At the LDA level, InGaPAs (P3m1) (+2.4% biaxial strain in the (0001) plane) shows a volume of 24.4 Å³/atom. According to GFN1-xTB (tight binding), gamma-Si3N4 (Fd-3m) (+1.6% biaxial strain in the (110) plane) has a volume of 9.2 Å³/atom. As measured, unstrained Si3N4 (P63/m) has a volume of 10.39 Å³/atom (200 K, diffraction). At the r²SCAN level, WC-type MoN (+2% uniaxial strain along [1-100]) shows a volume of 10.2 Å³/atom. Experimentally, unstrained MoN (P63mc) has a volume of 10.01 Å³/atom (diffraction). According to PBEsol, FeNiB2 (P21/m, No. 11) (+0.8% uniaxial strain along [001]) has a volume of 7.7 Å³/atom. At the LDA level, ZrTi2CoSi4 (Pmm2) shows a volume of 14.2 Å³/atom. At the LDA level, Zn2SSe (Cm, No. 8) shows a volume of 20.6 Å³/atom. According to PBE+D3, Al2SeS (P-6m2, No. 187) has a volume of 23.5 Å³/atom. At the PBEsol+D3(BJ) level, CdHgI4 (P-4m2) shows a volume of 37.1 Å³/atom. At the PET-OMat-S (machine-learned potential) level, SrCu2O2 (I41/amd) (-1% biaxial strain in the (110) plane) shows a volume of 14.9 Å³/atom. At the r²SCAN level, GaAl2B3N6 (P3m1, No. 156) shows a volume of 8.3 Å³/atom. According to PBE, Li2SrSnS4 (I-42m, No. 121) has a volume of 22.8 Å³/atom. Experiment gives it a volume of 21.94 Å³/atom (296 K, diffraction). According to PBE, HoNiGa4 (Cmcm, No. 63) has a volume of 17.1 Å³/atom. Measurements on it find a volume of 16.76 Å³/atom (diffraction). At the PBE level, Ba2CaTi3O9 (Amm2, No. 38) (-0.75% biaxial strain in the (001) plane) shows a volume of 12.8 Å³/atom. At the PBEsol level, HfZrVN3 (P3m1, No. 156) (remark: doubtful) shows a volume of 10.6 Å³/atom. At the PBEsol level, rocksalt YAs shows a volume of 23.8 Å³/atom. Experiment gives YAs (Fm-3m) a volume of 24.21 Å³/atom (diffraction). At the PBE+D3(BJ) level, ZrPtP2Cl2 (Pm, No. 6) shows a volume of 20.8 Å³/atom. At the PET-OMat-S (machine-learned potential) level, Zn8Se7Te (R3m, No. 160) (-1.5% uniaxial strain along [0001]) shows a volume of 24.2 Å³/atom. According to MEAM (force field), CSi7 (R3, No. 146) has a volume of 15.6 Å³/atom. According to PBE, body-centered cubic Nb has a volume of 18.1 Å³/atom. As measured, it has a volume of 18.07 Å³/atom (diffraction). According to PBEsol, Ti5W3C4 (R3m, No. 160) (+0.5% biaxial strain in the (0001) plane) has a volume of 12.6 Å³/atom. At the PET-MAD-S 1.6 (machine-learned potential) level, rocksalt NaBr (Fm-3m, No. 225) (+0.75% biaxial strain in the (111) plane) shows a volume of 26.6 Å³/atom. Measurements on unstrained NaBr (Fm-3m) find a volume of 26.65 Å³/atom (305 K, diffraction). At the r²SCAN level, SrPd (Cmcm, No. 63) shows a volume of 27.3 Å³/atom. According to PBE+D3(BJ), Mo3ReS8 (Pmm2, No. 25) has a volume of 17.1 Å³/atom. According to LDA, Cd3S2Se (P-3m1) has a volume of 19.8 Å³/atom. At the PBE level, Tb4CoSb9 (C2/m, No. 12) shows a volume of 26.4 Å³/atom. According to PBE, LiPd (P-6m2) (-1.5% biaxial strain in the (10-10) plane) has a volume of 13.9 Å³/atom. In experiments on unstrained LiPd (P-6m2), the volume is 13.70 Å³/atom (diffraction). At the GFN1-xTB (tight binding) level, InB3P4 (P-43m, No. 215) (+2.4% uniaxial strain along [111]) shows a volume of 15.7 Å³/atom. According to r²SCAN+D3(BJ), VGe2Sb (P3m1, No. 156) (at 2 GPa) has a volume of 21.7 Å³/atom. According to r²SCAN+D3(BJ), MgGeN2 (P3m1, No. 156) has a volume of 11.9 Å³/atom. According to revPBE, VW (Cmmm, No. 65) (-1% biaxial strain in the (001) plane) has a volume of 14.9 Å³/atom. At the PET-MAD-S 1.6 (machine-learned potential) level, Al3P2As (Cc, No. 9) shows a volume of 21.3 Å³/atom. At the LAK level, LaScAl2O6 (R32) shows a volume of 10.5 Å³/atom.